Simulation summary

| Formula | Space group | System | Functional | Remark | Result | measured |
|---|---|---|---|---|---|---|
| CaHHgP | R-3m | - | PBEsol | - | mass density 6.211 g/cc; nearest-neighbor distance averaged over all atoms 2.262 Å; cell parameter a 4.230 Å; average distance from the Hg site to its first coordination shell 1.883 Å | - |
| SrLaCu2Al12 | I4/mmm | on the lattice of SrLaCu2Ga12 | AM05 | - | density of electronic states g(E) within roughly 0.4 eV on either side of the Fermi level 0.264 states/eV per atom | - |
| Ni$_3$S$_4$Sn | P-43m | - | PBEsol | - | mass density 5.360 g/cc; nearest-neighbor distance averaged over all atoms 2.340 Å; cell parameter a 5.079 Å; ⟨d⟩ from the Sn site to its 4 NNs 2.499 Å | - |
| In6GaAs6Sb | R3m | - | PBEsol | - | atomic volume 28.3 Å3/atom | - |
| FePbSn | Ima2 | FM spin arrangement | rMS-RPBEl | - | calculated E$_{gap}$ 0.00 eV | - |
| C$_4$H$_3$N$_3$ | Pc | under 3 GPa pressure | r2SCAN+D3(BJ) | - | atomic volume 8.9 Å3/atom | C4H3N3 (Pc) at ambient pressure: volume 10.74 Å³/atom (158 K, diffraction) |
| Ag$_3$FS$_3$Te | R3m | - | SevenNet-l3i5 (machine-learned potential) | without LO-TO splitting | highest optical phonon frequency at Γ 337 cm-1 | - |
| PbPd$_7$Sb$_2$ | Fmmm | same cell size and shape as Pd$_7$PbAs$_2$ | r2SCAN | - | power reflection coefficient at 589 nm 64.19 %; index of refraction at 589 nm 1.949; optical constant k at λ = 589 nm 3.616; index of refraction at 193 nm 1.516; optical constant k at λ = 193 nm 1.567 | - |